First-principles data

Crystal; Symmetry; System; Functional; Remark; Result; lab value
Pd3V; Fmmm; +2% biaxial strain in the (001) plane, other dimensions held; GGA-PBEsol; -; "density of states within about 0.4 eV of the Fermi energy 0.898 states/eV per atom; maximum spin magnetic moment on a single atom 0.960 Bohr magnetons; average in-plane stress (σxx + σyy)/2 (tensile > 0) 8.299 GPa"; -
Ba2Cu3In9Sr; Fmm2; on the lattice of Ba2SrAu3In9; r2SCAN+D3(BJ); -; density of states within about 0.4 eV of the Fermi energy 0.430 states/eV per atom; -
Fe6Ge4Zr; R-3m; spins 120° order; GGA-PBEsol; -; "density of states within about 0.4 eV of the Fermi energy 1.292 states/eV per atom; maximum spin magnetic moment on a single atom 1.477 Bohr magnetons; energy difference E − E(ferromagnetic start) 153.3 meV per Fe atom"; -
PtS8Sn2Ta; P3m1; on the lattice of TaSn2PtSe8; BEEF-vdW; -; density of states within about 0.4 eV of the Fermi energy 0.243 states/eV per atom; -
Se2Ti; Pa-3; -; r2SCAN+rVV10; -; "density of states within about 0.4 eV of the Fermi energy 0.792 states/eV per atom; energy relative to the 1T phase 312.7 meV atom⁻¹"; -
MnSb2Ti; P-3m1; spins 120° spiral; HSE; -; "density of states within about 0.4 eV of the Fermi energy 0.375 states/eV per atom; maximum spin magnetic moment on a single atom 3.900 Bohr magnetons"; -
AlIr6Zn5; Immm; -; GGA-PBEsol; -; density of states within about 0.4 eV of the Fermi energy 0.726 states/eV per atom; -
Mo3Ni2O8; P63mc; +2% uniaxial strain along [0001]; r²SCAN; doubtful: a label or description may not fit the structure that was computed; "density of states within about 0.4 eV of the Fermi energy 0.249 states/eV per atom; spin polarization P close to the Fermi level -68.95 %; maximum spin magnetic moment on a single atom 1.652 Bohr magnetons; ΔE vs. the undeformed cell 1.977 meV atom⁻¹; applied uniaxial stress (σ > 0 for tension) 3.285 GPa"; unstrained Mo3Ni2O8 (hexagonal, polar honeycomb M2Mo3O8 type, P63mc): ordered moment 1.1 μB (single crystal, for Ni, 2 K, single-crystal neutron diffraction)
ordered Ti0.8Zr0.2Se2; P-3m1; +2.25% shear strain between [1-100] and [11-20]; rev-vdW-DF2; -; "density of states within about 0.4 eV of the Fermi energy 0.379 states/eV per atom; ΔE vs. the undeformed cell 1.621 meV atom⁻¹; σ_shear 1.017 GPa"; -
L10 FePt; P4/mmm; -0.8% biaxial strain in the (001) plane; GGA-PBEsol; not the ground state; "density of states within about 0.4 eV of the Fermi energy 1.104 states/eV per atom; maximum spin magnetic moment on a single atom 2.866 Bohr magnetons; ΔE vs. the undeformed cell 2.131 meV atom⁻¹; average in-plane stress (σxx + σyy)/2 (tensile > 0) -2.749 GPa"; FePt (P4/mmm): ordered moment 2.8 μB (for Fe, by neutron diffraction, on a bulk sample)
Au4In3Sb; P2/c; -; v2-sregTM; -; density of states within about 0.4 eV of the Fermi energy 0.344 states/eV per atom; -
SiW2AlC2; P63/mmc; -; TM; -; density of states within about 0.4 eV of the Fermi energy 0.407 states/eV per atom; -
F2I2Ir; Cmmm; -; r²SCAN; -; density of states within about 0.4 eV of the Fermi energy 0.281 states/eV per atom; -
Co5Al6; Immm; -; HSEsol; -; density of states within about 0.4 eV of the Fermi energy 0.249 states/eV per atom; -
C3Ge3Si5Sn; P3m1; -; GGA-PBEsol; doubtful; density of states within about 0.4 eV of the Fermi energy 0.292 states/eV per atom; -
Co4MnTe6; R-3; -3% biaxial strain in the (0001) plane, other dimensions held; GGA-PBEsol; not the ground state; "density of states within about 0.4 eV of the Fermi energy 0.793 states/eV per atom; spin polarization P close to the Fermi level -12.78 %; maximum spin magnetic moment on a single atom 2.443 Bohr magnetons; ΔE vs. the undeformed cell 26.98 meV atom⁻¹; average in-plane stress (σxx + σyy)/2 (tensile > 0) -8.168 GPa"; -
MoS4Sn; Pmma; +0.8% biaxial strain in the (010) plane; optB88-vdW; -; density of states within about 0.4 eV of the Fermi energy 0.359 states/eV per atom; -
PtNi15; P-6m2; -; HSE; -; "density of states within about 0.4 eV of the Fermi energy 0.338 states/eV per atom; spin polarization P close to the Fermi level -36.20 %; maximum spin magnetic moment on a single atom 1.026 Bohr magnetons"; -
Ir2NiCuAl2; P4mm; -2.4% uniaxial strain along [110]; GGA-PBEsol; -; "density of states within about 0.4 eV of the Fermi energy 0.553 states/eV per atom; ΔE vs. the undeformed cell 7.093 meV atom⁻¹; applied uniaxial stress (σ > 0 for tension) -7.144 GPa"; -
Ti2RhNiAg2Al2; P-4m2; -; vdW-DF3-opt2; -; density of states within about 0.4 eV of the Fermi energy 0.651 states/eV per atom; -
AgGaSe2; Ama2; -; OFR2; -; density of states within about 0.4 eV of the Fermi energy 0.171 states/eV per atom; -
CaCoIn; Pnma; -; r²SCAN; -; density of states within about 0.4 eV of the Fermi energy 0.991 states/eV per atom; -
CMn2; Pnnm; spins 90° spiral; LDA; -; "density of states within about 0.4 eV of the Fermi energy 1.279 states/eV per atom; maximum spin magnetic moment on a single atom 0.000 Bohr magnetons"; -
Cd2In3MnS8; R-3m; -; LDA; -; "density of states within about 0.4 eV of the Fermi energy 0.300 states/eV per atom; spin polarization P close to the Fermi level -66.15 %; maximum spin magnetic moment on a single atom 2.107 Bohr magnetons"; -